First-principles data

Crystal  Symmetry  System  Theory  Remark  Result  experiment
hexagonal Cu6ZnGe  P-6m2  -  r2SCAN  -  bulk modulus 148 GPa  -
CuAl5O8  F-43m  -  r2SCAN+rVV10  -  bulk modulus 217 GPa  -
tetragonal MgZr2In5  P4/mmm  -  r2SCAN  -  computed band gap 0.00 eV  -
CuUF6  R-3  -  r2SCAN+rVV10  -  shear modulus 12 GPa; Young's modulus 30 GPa  -
tetragonal strontium phosphide (Sr3P2)  I-42d  -  r2SCAN+rVV10  -  volume 30.0 Å³/atom  -
body-centered cubic lithium metal  -  no spin  r2SCAN+rVV10  -  volume 21.0 Å³/atom  Li (Im-3m): volume = 21.61 Å³/atom (293 K, diffraction)
tetragonal LaBiTe  P4/nmm  -  r2SCAN  -  shear modulus 31 GPa; Young's modulus 78 GPa  -
tetragonal rubidium tetraperoxotantalate (Rb3Ta(O2)4)  I-42m  -  r2SCAN  -  elongation of the equilibrium shape 1; flatness of the equilibrium shape 1.11; share of the equilibrium shape on its main form of face 57 %; mean surface energy of the equilibrium shape 0.35 J/m²; formation energy of a 5 nm particle -1.517 eV per atom; sphericity of the equilibrium shape 0.94  -
orthorhombic Ti2TaPt5  Ibam  (010) facet  r2SCAN  -  surface energy 2.20 J/m2  -
TiMoN2  P-6m2  -  r2SCAN  the magnetic order is undecided  lead of parallel spins over the best other order 0.0 meV per magnetic atom  -
monoclinic PtV2S7  C2/m  -  r2SCAN+D4  -  density 4.73 g/cm³; energy above competing phases 124 meV/atom; states at Fermi level 0.24 per eV per atom  -
tetragonal CuGa2AsSe2  I-4m2  -  r2SCAN  -  electronic permittivity by r2SCAN 11.24  -
monoclinic Ca5Ge2N6  C2/c  (112) facet  r2SCAN  -  surface energy 1.12 J/m2  -
orthorhombic MgBe2Se3  Cmc21  -  HSE06  -  computed least direct gap 4.45 eV; computed band gap with spin-orbit coupling 4.23 eV; density 3.91 g/cm³; energy above competing phases 33 meV/atom  -
monoclinic sodium antimony disulfide  -  vacant S site  r2SCAN, against HSE06's band edges  -  defect's donor level, below the conduction-band bottom 1.19 eV; defect's deepest level, from the nearer band edge 0.38 eV  -
Zn3Ta2O8  C2/c  start: r²SCAN  G0W0 from r2SCAN  -  least direct gap by G0W0 from r2SCAN 5.87 eV; excess of the least direct gap over the band gap by G0W0 from r2SCAN 0.05 eV  band gap = 4.5 eV (powder, UV-Vis diffuse reflectance)
orthorhombic La2ZnO4  Pnma  interstitial Br atom  r2SCAN  with the framework broken  binding energy of one added Br atom -0.88 eV  -
rhombohedral BiScTe3  R3m  -  the RPA on parting layers (on PBEsol's orbitals, with r2SCAN+rVV10's spacing and relaxation)  -  exfoliation energy by the RPA 20.3 meV/Å²  -
triclinic Pb15Tm8GeSb8O48  P1  (1-10) facet  r2SCAN  -  surface energy 0.82 J/m2  -
tetragonal Hf2ReB2  P4/mbm  -  r2SCAN  -  density 14.46 g/cm³; energy above competing phases -34 meV/atom; cohesive energy 7.35 eV/atom; states at Fermi level 0.22 per eV per atom  -
orthorhombic Ir3Sn4  Pnma  (011) facet  r2SCAN  -  work function 4.45 eV  -
Ba6AgIn3  Amm2  -  r2SCAN+rVV10  the magnetic order is undecided  largest atomic moment 0.11 μB; magnetisation 0.01 T; size of the spin polarisation at Fermi level 15 %  -
cubic Yb4Bi3  I-43d  -  r2SCAN+rVV10  -  volume 29.9 Å³/atom  -
orthorhombic lithium aluminum selenide (LiAlSe2)  Pna21  -  r2SCAN+rVV10  -  flatness of the equilibrium shape 1.1; mean surface energy of the equilibrium shape 0.65 J/m²  -